Calculated properties

Formula  Symmetry  System  Functional  Remark  Result  lab value
PtSi  Pm-3m  -  r2SCAN meta-GGA  -  volume 14.3 Å³ per atom  PtSi (Pnma): volume 14.79 Å³/atom (diffraction)
Ba2ZnSb2  Ibam  (001) biaxial strain, ε = -1%  DFT (PBEsol)  -  volume 34.1 Å³ per atom  unstrained Ba2ZnSb2 (Ibam): volume 35.37 Å³/atom (200 K, diffraction)
Tl6SiGeF14  Cmmm  -  r2SCAN meta-GGA  doubtful  hole mass (harmonic mean over directions) 1.244 m_e  -
B2NP  P3m1  +0.5% uniaxial strain along [1-100]  DFT-LDA  without LO-TO splitting  highest zone-center phonon frequency 1010 cm⁻¹  -
CeOSe  F-43m  constrained to the CeOS lattice  SevenNet-0 (machine-learned potential)  -  elastic constant C11 179.0 GPa; elastic constant C12 101.5 GPa; elastic constant C44 -3162 GPa  -
Na2SnWO6  R-3  -  r2SCAN meta-GGA  -  volume 11.7 Å³ per atom  -
GeSe2O6  P21/c  -  r2SCAN meta-GGA  -  computed smallest direct gap 3.994 eV  band gap 5.27 eV (powder, optical diffuse reflectance)
Ca7FePt2O12  R32  -  PBE+U  -  largest spin moment on one atom 3.730 μB  -
ZrGa12  Fm-3m  -  PET-OMat-S (machine-learned potential)  -  volume 23.4 Å³ per atom  -
SnGeSeS3  P1  -1.5% uniaxial strain along [001]  DFT (PBEsol)  -  lattice constant a 5.736 Å; lattice constant b 5.844 Å; lattice constant c 6.127 Å; density 3.866 g/cm³; mean distance to the nearest neighbour 2.285 Å; shortest distance from Sn to its first shell of neighbours 2.421 Å  -
Os2Si3  Pbcn  -  r2SCAN meta-GGA  -  hole mass (harmonic mean over directions) 0.264 m_e  -
HfTaSe4  P-3m1  +2.4% shear strain between [11-20] and [0001]  rev-vdW-DF2  -  density of states within about 0.2 eV of the Fermi level 0.398 states/eV per atom; energy relative to the unstrained cell 0.679 meV/atom; shear stress 0.387 GPa  -
Li4Cd2PbSn  R-3m  -  SevenNet-l3i5 (machine-learned potential)  -  formation energy -0.31 eV per atom  -
InAl3N4  P3m1  -  DFT (PBE)  -  computed smallest direct gap 1.350 eV  -
wurtzite AlAs  -  (10-10) biaxial strain, ε = -2%  GW (G₀W₀@PBE)  -  computed smallest direct gap 2.369 eV  unstrained AlAs (zinc blende, F-43m): smallest direct gap 3.03 eV (300 K)
LaPdIn  P-62m  -  MACE-MPA-0 (machine-learned potential)  -  bulk modulus 65 GPa  -